PBEsol gives BaSrTa2O6 in P4/mmm a lowest Γ-point phonon frequency excluding acoustic modes (imaginary reported as negative) of 74.62 cm-1. r2SCAN+rVV10 gives TiMo2ReS8 in Imm2 a density of states N(E) averaged over approximately E_F ± 0.4 eV of 0.165 states/eV per atom. PBE predicts that Fe2P-type Mn2P in P-62m (on the lattice of Ru2P) has a calculated band gap E_g of 0.00 eV. In experiments on unstrained Mn2P (P-62m), the band gap is 0 eV (a metal, no gap). PBEsol predicts that Ge3Hf3N8 in R3 has a volume of 13.3 Å^3/atom. rVV10 gives Na6SbBi in P-6m2 (remark: doubtful: it includes the strain energy of another functional's geometry) a ΔE_f of -0.43 eV/atom. LDA gives CoPb in Pm-3m a ΔE_f of 0.64 eV/atom. PBE gives SnPb5Si2 in P3m1 (at 1.5 GPa) a change in cell volume of -4.276 %. PET-MAD-S 1.6+D3(BJ) (machine-learned potential) gives In3PAs2 in P3m1 a bulk elastic modulus of 61 GPa. WC gives LuCoMnO4 in R3m (-1.5% biaxial strain in the (0001) plane) (remark: doubtful) a density of states N(E) averaged over approximately E_F ± 0.2 eV of 0.296 states/eV per atom and a spin polarisation near the Fermi level of -76.47 %. HSE06@PBE gives Cd2ZnSeTe2 in Imm2 (+3% biaxial strain in the (100) plane, other dimensions held) a calculated band gap E_g of 0.98 eV. HSE06@PBE predicts that Cs2SiF6 in Fm-3m has a calculated band gap E_g of 9.08 eV. PBEsol gives AgIn in C2/m (-3.6% biaxial strain in the (001) plane, other dimensions held) a density of states N(E) averaged over approximately E_F ± 0.2 eV of 0.292 states/eV per atom, a mean Fermi velocity ⟨v_F⟩ of 12.44 10⁵ m/s, an E(ε) − E(0) of 29.81 meV per atom and a mean biaxial stress (tension positive) of -7.219 GPa. PET-OMat-S (machine-learned potential) predicts that Li2Ag in P6/mmm has a volume of 16.3 Å^3/atom. EAM (force field) predicts that MoNiCu in P3m1 has a stiffness matrix element C11 of 119.5 GPa, a stiffness matrix element C12 of 64.47 GPa, a stiffness matrix element C13 of 54.83 GPa, a stiffness matrix element C33 of 169.1 GPa and a stiffness matrix element C44 of 23.23 GPa. r2SCAN predicts that Li2RhAl in F-43m (+3.6% uniaxial strain along [110], other dimensions held) has a density of states N(E) averaged over approximately E_F ± 0.2 eV of 0.324 states/eV per atom, a mean Fermi velocity ⟨v_F⟩ of 7.959 10⁵ m/s and an applied uniaxial stress (σ > 0 for tension) of 5.225 GPa. PET-OMat-S (machine-learned potential) predicts that ordered GaP0.875Sb0.125 in Cm (+3% uniaxial strain along [010]) has a volume of 22.3 Å^3/atom.